Calculated properties

- ScCu3In2O6 (C2/m), (010) surface, 9.8 Å film: PBE+U (remark: doubtful: it includes the strain energy of another functional's geometry) E_surf 0.94 J m⁻²
- Ga2AlNAs2 (100) (Imm2), 5.6 Å slab: PET-OMat-S (machine-learned potential) E_surf 0.67 J m⁻²
- zinc blende SiGe (110) (F-43m), H-terminated 9.9 Å slab: LDA CBM depth below vacuum 3.40 eV
- In2TeS (100) (Pmn21), 8.5 Å slab: PET-MAD-S 1.6 (machine-learned potential) E_surf 0.43 J m⁻²
- ZrSiO4 (I41/amd), (110) surface, 7.0 Å film: RPBE ionization potential 7.49 eV
- InAlPAs (11-20) (R3m), 10.2 Å slab: LDA (remark: doubtful: it includes the strain energy of another functional's geometry) E_surf 0.79 J m⁻²
- GaAl2P3, (010) film, about 12 Å thick ({110} on the underlying cubic axes): PBE+D3 ionization potential 5.57 eV
- Si3C2Ge (P21), As on the Ge site (As_Ge), 1 out of 4: PBEsol ΔE_sub 0.21 eV
- HfZr (P-6m2): PBE formation energy per atom 0.00 eV per atom
- As3P (10-11) (R-3m), 10.8 Å slab: SCAN (remark: doubtful: it includes the strain energy of another functional's geometry) E_surf 0.29 J m⁻²
- TaW, (100) slab, approximately 10 Å thick, with Mo on the outermost Ta sites: r2SCAN calculated band gap 0.00 eV
- L12 AlFe3 (111), 6.2 Å slab: PBEsol net magnetic moment μ 1.58 μB/atom
- rutile tungsten dioxide (100), 7.5 Å slab: revPBE (remark: doubtful: it includes the strain energy of another functional's geometry) E_surf 1.46 J m⁻²
- Si4C (I-4m2): PET-OMat-S (machine-learned potential) formation energy per atom 0.23 eV per atom
- Mg4Ir10CoNiB4 (P4/m): PBEsol net magnetic moment μ 0.13 μB/atom
- Mo2TaNbO8 (Cmm2): PBEsol (remark: doubtful: it includes the strain energy of another functional's geometry) formation energy per atom -2.32 eV per atom
- GeSi2O6 (C2), Sb on the Ge site (Sb_Ge), 1 out of 4: HSE06@PBE calculated largest energy gap near the Fermi level 2.536 eV, calculated HOMO-LUMO gap 1.868 eV, total magnetization of the cell 1 μB, largest local magnetic moment (spin contribution) 0.197 μB
- Li2NbBiO6 (R-3), (11-20) surface, 10.5 Å film: HSE06@PBE ionization potential 8.39 eV
- CoNi2B3 (Amm2), neutral vacant B site (Vac_B) (site 1 of 4), 36-atom supercell, elemental reference states: PBE formation enthalpy 0.70 eV
- Ti4NiAl11 (P4mm), neutral vacant Ti site (Vac_Ti) (site 3 of 4), supercell of 32 atoms: PBE D(E) averaged from about 0.4 eV below to about 0.4 eV above E_F 0.485 states/eV per atom, total magnetization of the cell 0.000 μB, largest local magnetic moment (spin contribution) 0.000 μB
- InTe (I4/mcm), (101) surface, 5.4 Å film: HSEsol calculated min. direct gap 1.015 eV; vs lab value: bulk InTe (I4/mcm): band gap 0.22 eV (polycrystal, optical absorption)
- InP (indium phosphide), (110) surface, 12.6 Å slab: HSE06@PBE ionization potential 5.58 eV; vs lab value: ionisation energy 5.69 eV ((110) face, photoelectric threshold)
- Ga2AlSb3 (P3m1), Hg substituting for Al (site 1 of 2), 1 in 6: rSCAN calculated HOMO-LUMO gap 0.000 eV
- FeB-type zirconium monosilicide (001), 7.9 Å slab: r2SCAN+rVV10 (remark: doubtful: it includes the strain energy of another functional's geometry) E_surf 2.61 J m⁻²
- CdO (F-43m), (110) surface, 3.6 Å film: PBE+D3 ionization potential 5.64 eV
- MgPbO2 (P4/nmm): PBEsol a-axis length 3.979 Å, c-axis lattice parameter 9.104 Å, mass density 6.072 g/cm3, mean NN distance 2.155 Å, min. internuclear distance 1.990 Å
- VAl (110) (P4/mmm), 3.8 Å slab: PBE E_surf 1.76 J m⁻²
- WS2 (tungsten disulfide) (P63/mmc), 2D sheet, layer count 1: PBE+D3(BJ) CBM depth below vacuum 3.73 eV; vs lab value: WS2 (R3m): electron affinity 3.62 eV (film, 1 layer, inverse photoemission with UPS)
- Sc4InN5 (R-3m), neutral vacant N site (Vac_N) (site 3 of 3), 30-atom supercell, elemental reference states: SevenNet-l3i5 (machine-learned potential) formation enthalpy 3.44 eV
- IrCo3 (P-6m2): PBE a-axis length 2.614 Å, c-axis lattice parameter 8.184 Å, mass density 12.65 g/cm3, mean NN distance 2.503 Å, mean nearest-neighbour (NN) distance of iridium for a coordination number of 12 2.617 Å
- ZrNbO4 (P-4m2), neutral vacant O site (Vac_O) (next to 2 Zr), 24-atom supercell, elemental reference states: PBE formation enthalpy 4.87 eV
- Hf2TiSiO8 (I-4m2): PBE static dielectric constant 18.1